Computed values

Within r²SCAN, Heusler Au2InTm is found to have a volume of 20.3 Å³/atom. In the lab, it shows a volume of 20.14 Å³/atom (diffraction).

Within r²SCAN, CaGe2O5 (space group Pbcn) is found to have a volume of 11.0 Å³/atom. When CaGe2O5 (P1) is measured, the volume is 11.28 Å³/atom (diffraction).

Within r²SCAN+rVV10, lanthanum tungsten oxide (La6WO12) (space group R-3) is found to have a volume of 15.9 Å³/atom.

KSbTe2 (space group Fd-3m) was studied in r²SCAN+rVV10, where its volume equals 34.8 Å³/atom.

calcite-type chromium borate was studied in HSE06, where its volume equals 8.6 Å³/atom. When CrBO3 (R-3c) is measured, the volume is 8.59 Å³/atom (diffraction).

ScVO4 (scandium vanadate) (space group P2/c) was studied in r²SCAN+rVV10, where its volume equals 10.1 Å³/atom. Experiment gives ScVO4 (I41/amd) a volume of 11.79 Å³/atom (296 K, diffraction).

CuMg2AlTe4 (space group I-4) was studied in HSE06+D3, where its volume equals 29.1 Å³/atom.

Within r²SCAN, lithium magnesium rhodium fluoride (LiMg4RhF12) (space group I41md) is found to have a volume of 11.0 Å³/atom.